DFT results

Experiment gives Bi2S3 (Pnma) a volume of 24.91 Å³/atom (diffraction). Calculations on stibnite-type Bi2S3 with vdW-DF-cx yield a volume of 24 Å³/atom.

Experiment gives NiCO3 (R-3c) a = 4.612, c = 14.735 Å (diffraction). Calculations on gaspéite (NiCO3) with vdW-DF3-opt2 yield a lattice constant a of 4.603 Å and a lattice constant c of 14.561 Å.

Calculations on Li2WO6Te in P2_1/c with vdW-DF3-opt2 yield a formation energy of -2.0 eV/atom.

Measurements on YH2 (Fm-3m) find a formation enthalpy of -54 kcal/mol, or -0.781 eV/atom (298.15 K). With BLYP, we obtain for fluorite-type YH2 a formation energy of -0.7 eV/atom.

In the lab, ZnSe (F-43m) shows a C44 of 44.05 GPa (single crystal). Calculations on ZnSe with r²SCAN yield an elastic constant C33 of 90.1 GPa, an elastic constant C44 of 41.4 GPa and an elastic constant C66 of 41.4 GPa.

Calculations on NiCeC2 in Amm2 with revTPSS (remark: in its own antiferromagnetic order) yield a magnetic moment of 0.0 μB/atom.

As measured, Ga2CoO4 (spinel, Fd-3m) has an optical gap of 3.55 eV (single crystal, pseudo-direct, optical absorption). Calculations on Ga2CoO4 in Imma (structure from r2SCAN with a Hubbard U correction) with G0W0 from HSE06 yield a computed band gap of 3.4 eV.

Calculations on MnCu6La4S10 in P-1 with PBE+D3 (remark: D3 may have made this false) yield a formation energy of -1.2 eV/atom.

In the lab, TlBr (Pm-3m) shows a shear modulus of 8.7 GPa, a Young's modulus of 23 GPa, a Poisson's ratio of 0.32, a C11 of 37.8 GPa (cubic, single crystal, 293 K) and a C12 of 14.8 GPa (single crystal, 293 K, ultrasonic). With HSEsol, we obtain for B2 TlBr an isotropic shear modulus of 10.9 GPa, an isotropic Young's modulus of 28.7 GPa, an isotropic Poisson's ratio of 0.318, an elastic constant C11 of 43.6 GPa, an elastic constant C12 of 17.7 GPa and an elastic constant C13 of 17.7 GPa.

With LAK, we obtain for Cu2La in P6/mmm a formation energy of -0.2 eV/atom.

When OsAs2 (Pnnm) is measured, a = 5.406, b = 6.175, c = 2.994 Å (298 K, diffraction, on the paper's own axes). Calculations on omeiite (OsAs2) in Pnnm with r²SCAN yield a lattice constant a of 5.420 Å, a lattice constant b of 6.208 Å and a lattice constant c of 3.041 Å.

Calculations on orthorhombic Ta3N5 with revPBE yield a highest phonon at Γ with LO-TO splitting of 907 cm⁻¹.

Experiment gives Fe5Y3O12 (Ia-3d) an electronic permittivity of 4.84 (garnet). With PBE+U, we obtain for yttrium iron garnet (Fe5Y3O12) an electronic permittivity of 5.72.

Measurements on RhSb3 (Im-3) find a formation enthalpy of -140 kJ/mol (give or take 0.022, by direct synthesis calorimetry). Calculations on RhSb3 in Im-3 with GGA-PBEsol yield a formation energy of -0.4 eV/atom.

In experiments on IrV (Cmmm), a = 5.791, b = 6.756, c = 2.796 Å (diffraction, on the paper's own axes). Calculations on orthorhombic IrV with optB88-vdW yield a lattice constant a of 5.814 Å, a lattice constant b of 6.752 Å and a lattice constant c of 2.814 Å.

Calculations on B2 RhHf with MS2 yield a spin moment of Rh of 0.00 μB.

As measured, CaMgC2O6 (R-3) has a bulk modulus of 94.9 GPa (dolomite, single crystal, 298 K, adiabatic). With MS2, Reuss's bound, as under hydrostatic pressure, we obtain for dolomite CaMgC2O6 in R-3 a bulk modulus of 92 GPa.

With vdW-DF2, we obtain for Mo2BC in Cmcm a lattice constant a of 3.165 Å, a lattice constant b of 17.861 Å and a lattice constant c of 3.116 Å.

In experiments on V (Im-3m), the shear modulus is 47.1 GPa, the Young's modulus is 128 GPa (293 K), the Poisson's ratio is 0.365 (bcc), the C11 is 228 GPa (cubic, single crystal, 293 K) and the C12 is 120.17 GPa (single crystal, 300 K, adiabatic). With r2SCAN+D3, we obtain for body-centered cubic V an isotropic shear modulus of 30.3 GPa, an isotropic Young's modulus of 86.6 GPa, an isotropic Poisson's ratio of 0.428, an elastic constant C11 of 292 GPa, an elastic constant C12 of 156 GPa and an elastic constant C13 of 156 GPa.

Experimentally, MgCu2SiS4 (Pmn21) has a volume of 18.83 Å³/atom (293 K, diffraction). Calculations on MgCu2SiS4 in Pmn2_1 with LAK yield a volume of 19 Å³/atom.

With r2SCAN+D3, we obtain for Ni2Ti4O in Fd-3m an elastic constant C33 of 322 GPa, an elastic constant C44 of 103 GPa and an elastic constant C66 of 103 GPa.

With HSE06+D3, we obtain for triclinic MoZnO4 (remark: D3 may have made this false) a lattice constant a of 6.919 Å, a lattice constant b of 8.322 Å, a lattice constant c of 9.592 Å, a cell angle α of 96.67 degrees, a cell angle β of 106.93 degrees and a cell angle γ of 101.67 degrees.

When YbS (Fm-3m) is measured, the volume is 22.87 Å³/atom (diffraction). Calculations on NaCl-type YbS with r2SCAN0 yield a volume of 23 Å³/atom.

As measured, Ca(Al0.5Ta0.5)O3 (alloy, perovskite, P21/c) has a static permittivity of 20 (ceramic, microwave frequency). Calculations on TaAlCa2O6 in P2_1/c with PBE0 yield a static dielectric constant of 22.

In the lab, Nd3Te4 (I-43d) shows a volume of 29.95 Å³/atom (diffraction). With optB88-vdW, we obtain for Nd3Te4 in I-43d a volume of 31 Å³/atom.

Calculations on YLiF4 in I4_1/a with BLYP yield a highest phonon at Γ with LO-TO splitting of 543 cm⁻¹.

Experiment gives BaSe (Fm-3m) a highest zone-centre phonon of 100 cm⁻¹ (infrared reflection TO mode). Calculations on rock-salt BaSe in Fm-3m with B3LYP (remark: without LO-TO splitting) yield a highest zone-center phonon of 98 cm-1.

Calculations on NaMnF3 in Pnma with r2SCAN+D4 (remark: in its own antiferromagnetic order) yield a magnetic moment of 0.0 μB/atom.

In the lab, Mn2CaO4 (Pbcm) shows a volume of 10.84 Å³/atom (280 K, diffraction). Calculations on Mn2CaO4 in Pbcm with vdW-DF-cx yield a volume of 11 Å³/atom.

Calculations on layered perovskite Ti2Nd2O7 with r2SCAN0 (remark: 4f levels left out) yield a computed least direct gap of 5.68 eV.

With r2SCAN+D4, we obtain for Cu2CeSi2 in I4/mmm an isotropic shear modulus of 80.2 GPa, an isotropic Young's modulus of 196 GPa, an isotropic Poisson's ratio of 0.222, an elastic constant C11 of 222 GPa, an elastic constant C12 of 48.8 GPa and an elastic constant C13 of 77.8 GPa.

As measured, NiCl2 (R-3m) has a volume of 20.31 Å³/atom (diffraction). Calculations on CdCl2-type NiCl2 with LDA yield a volume of 18 Å³/atom.